formula	space group	system	expt.	functional	remark	result
TlMnBr3	Pm-3m, cubic	using the TlMnCl3 cell parameters	-	DFT (LDA)	doubtful: the result may have an error that comes from the set-up or the analysis	highest spin magnetic moment among all atomic sites 3.951 μB
Mo3Te4	R-3	+2% uniaxial strain along [0001]	unstrained Mo3Te4 (R-3): a = 10.2, c = 11.65 Å	DFT-r2SCAN	-	a-axis lattice constant 10.31 Å; unit-cell parameter c 12.15 Å; mass per unit volume 7.110 g/cm³; mean nearest-neighbor separation 2.715 Å; shortest Te–neighbor distance in the first coordination shell 2.738 Å; distance from tellurium to the furthest atom in its first coordination sphere 2.904 Å
CdPbAs2	Ama2, orthorhombic	-	-	DFT-HSE06	-	calculated Eg 0.00 eV
InCoS2	R-3m, rhombohedral	-	-	MACE-MPA-0 (machine-learned potential)	without LO-TO splitting	highest Γ-point phonon frequency 285 cm⁻¹
Bi2Se2Te	R3m, rhombohedral	-	Bi2Se2Te (alloy, R-3m): band gap = 0.25 eV (ARPES at 10-80 K)	DFT (LDA)	-	calculated Eg 0.38 eV
MnCl3	R-3	-	-	DFT (LDA)	-	atomic volume 20.2 Å³/atom
Rb2ScAlF4Cl4	I4/mmm, tetragonal	-	-	DFT-HSE06	-	calculated minimum direct band gap 6.131 eV
V5Te2	I4/mmm	-	-	rVV10	-	bulk modulus B 72 GPa
BeCd6S7	R3, rhombohedral	-	-	optPBE-vdW	-	atomic volume 24.2 Å³/atom
Mg4STe3	R3m, rhombohedral	-	-	DFT-HSE06	doubtful: it includes the strain energy of another functional's geometry	formation energy from the elements -1.11 eV atom⁻¹
SrCoNiP2	C2, monoclinic	-	-	PBEsol+DMFT	-	maximum long-time d-shell magnetic moment in the paramagnetic phase 0.329 μB; maximum short-time (τ = 0) d-shell moment 1.431 μB; mass enhancement factor 1.334
NbAg2	Immm	-	-	DFT-PBEsol	-	shear sound speed (polycrystalline) 1.875 km/s; Debye temperature derived from elastic moduli 247.2 K